DFT results

- B2 MgLi in Pm-3m: PET-OMAD-S (machine-learned potential) longitudinal wave velocity of the polycrystalline aggregate 5.907 km/s, transverse acoustic velocity v$_T$ in polycrystalline form 3.425 km/s, Debye temperature from elastic constants 418.3 K
- PbSe$_2$Sn in #123: r2SCAN mean atomic volume 28.2 Å³/atom
- Ba$_3$Fe$_2$O$_5$Te in #123: PBEsol mean atomic volume 17.5 Å³/atom
- Y2InGaS6 in P-6m2: r2SCAN mean atomic volume 23.7 Å³/atom
- I$_2$SSb$_2$Se, nanosheet, biaxial strain ε$_∥$ = +3%: PBEsol+D3(BJ) calculated E$_g$ 1.54 eV
- γ-HTi in #131, at 2.5 gigapascals: RPBE mean density of states in a window of roughly ±0.2 eV centred on E$_F$ 0.541 states/eV per atom, Fermi-surface average of v$_F$ 2.608 10⁵ m/s
- CoGe$_2$Si$_6$W$_3$ in #12: SevenNet-l3i5 (machine-learned potential) incompressibility 220 GPa
- Mg2AsCl in R3m, -3% biaxial strain in the (0001) plane: LAK calculated E$_g$ 0.27 eV
- Ba$_2$NbScSe$_6$ in #225: MACE-MPA-0 (machine-learned potential) lowest q = 0 optical phonon frequency ν$_{opt}$ (minus sign if imaginary) -63.24 cm⁻¹
- C$_2$CrTa in #166, spin polarisation off: LDA (remark: doubtful: it includes the strain energy of another functional's geometry) ΔE vs. ferromagnetic start -9.67 meV per Cr atom
- CoCuNi$_2$ in #10: MACE-MPA-0 (machine-learned potential) polycrystalline shear modulus in the Voigt-Reuss-Hill approximation 86.94 GPa, Hill-averaged Young's modulus 226.1 GPa, VRH Poisson's ratio 0.300, longitudinal wave velocity of the polycrystalline aggregate 5.852 km/s, transverse acoustic velocity v$_T$ in polycrystalline form 3.125 km/s, Debye temperature from elastic constants 464.7 K
- wurtzite MgTe in #186, -3.6% biaxial strain parallel to (0001): SevenNet-0+D3(BJ) (machine-learned potential) mean atomic volume 31.6 Å³/atom; vs measured: unstrained MgTe (P63mc): volume = 33.00 Å³/atom (diffraction)